With PET-OMAD-S (machine-learned potential), we obtain for AgPdPtZn in Pmmm an atomic volume of 14.8 Å^3/atom.

Calculations on CIrMgNi2 in P4/mmm with LDA yield a DOS near EF (about ±0.2 eV) of 0.573 states/eV per atom.

With MS1, we obtain for Ag3HfNaSe4 in P-43m a hole conductivity effective mass (directional harmonic mean) of 0.640 m_0.

With r²SCAN, we obtain for AlB2-type scandium diboride a DOS near EF (about ±0.2 eV) of 0.281 states/eV per atom and a mean Fermi speed of 6.309 10⁵ m/s.

With SevenNet-l3i5 (machine-learned potential), we obtain for AgMg2Pt in P4/mmm an atomic volume of 17.1 Å^3/atom.

Experimentally, Se (P3221) at ambient pressure has a smallest direct gap of 1.95 eV (at an unstated temperature). With AK13, we obtain for selenium in C2/m (at p = 3 GPa) (remark: doubtful: the gap is so narrow that the bands may be crossed or inverted) a computed smallest valence-to-conduction band gap at the same k-point of 0.571 eV.

With r²SCAN, we obtain for Ba3NiO4 in R-3c (-1.2% uniaxial deformation along [11-20]) a softest optical mode frequency at q = 0 (negative if unstable) of -343.2 cm-1.

Calculations on Mo2NbV in F-43m with HSE yield a softest optical mode frequency at q = 0 (negative if unstable) of 219.6 cm-1.

With HSE, we obtain for AlB2Ga2Sb5 in Cm a CBM effective mass of 0.29 m_0.

With r²SCAN, we obtain for AlCW2 in P6_3/mmc (remark: without LO-TO splitting) an ω_max(Γ) of 691 cm-1.

Calculations on As2NaNiV in I-4m2 with GGA-PBEsol yield an elastic stiffness constant C33 of 35.69 GPa, an elastic stiffness constant C44 of 17.55 GPa, a Poisson's ratio (Hill) of 0.320, a speed of sound (longitudinal, polycrystalline) of 3.572 km/s, a polycrystalline shear wave velocity of 1.839 km/s and a Debye temperature ΘD from the average sound velocity of 235.6 K.

Experimentally, unstrained MnO (Fm-3m) has an ordered moment of 4.8 μB (for Mn). Calculations on manganese(II) oxide in Cmc2_1 (-3% isotropic strain within the (001) plane) with LDA+U yield a largest local spin magnetic moment μ_spin of 4.429 μB, an energy difference ΔE with respect to the unstrained lattice of 9.850 meV atom⁻¹ and an average of the two in-plane principal stresses (tension taken as positive) of -4.077 GPa.

Calculations on Mg2Hg3S5 in R-3m with PET-OMat-S (machine-learned potential) yield an atomic volume of 20.3 Å^3/atom.

Calculations on cubic tin telluride (-1% isotropic strain within the (111) plane) with LDA yield an energy difference ΔE with respect to the unstrained lattice of 1.485 meV atom⁻¹ and an average of the two in-plane principal stresses (tension taken as positive) of -0.786 GPa.

With HSE, we obtain for Mg3S4Se2Zn3 in P4mm a computed band gap of 1.27 eV.

Calculations on AsClMgSr in R3m with GGA-PBEsol yield an εs of 11.7.

With LDA, we obtain for MgSnZr4 in I422 (remark: doubtful: it includes the strain energy of another functional's geometry) a formation energy from the elements of -0.13 eV per atom.

Calculations on Ag2PtZr in Cmcm with HISS yield a computed band gap of 0.00 eV.

Calculations on Cu2SiO3 in Cmc21 with rVV10 (remark: without LO-TO splitting) yield an ω_max(Γ) of 1116 cm-1.

With GGA-PBEsol, we obtain for AlHNaSb in P6_3mc an elastic stiffness constant C13 of 12.50 GPa, an elastic stiffness constant C33 of 33.90 GPa, an elastic stiffness constant C44 of 14.07 GPa, a Poisson's ratio (Hill) of 0.233, a speed of sound (longitudinal, polycrystalline) of 4.055 km/s and a polycrystalline shear wave velocity of 2.394 km/s.

With r²SCAN+rVV10, we obtain for Mg4SSe2Te in P-4m2 (remark: doubtful: it includes the strain energy of another functional's geometry) a formation energy from the elements of -1.38 eV per atom.

In the lab, unstrained HfO2 (P21/c) shows a volume of 11.53 Å³/atom (diffraction). With r²SCAN, we obtain for tetragonal hafnium oxide (-3.6% isotropic strain within the (001) plane) an atomic volume of 10.4 Å^3/atom.

Calculations on AgCl6CsFrGa in F-43m with r²SCAN+rVV10+SOC (remark: doubtful) yield a hole conductivity effective mass (directional harmonic mean) of 0.744 m_0.

Calculations on Cl2HgO2SnSr in Cm with r²SCAN yield a polycrystalline shear wave velocity of 1.709 km/s and a Debye temperature ΘD from the average sound velocity of 204.5 K.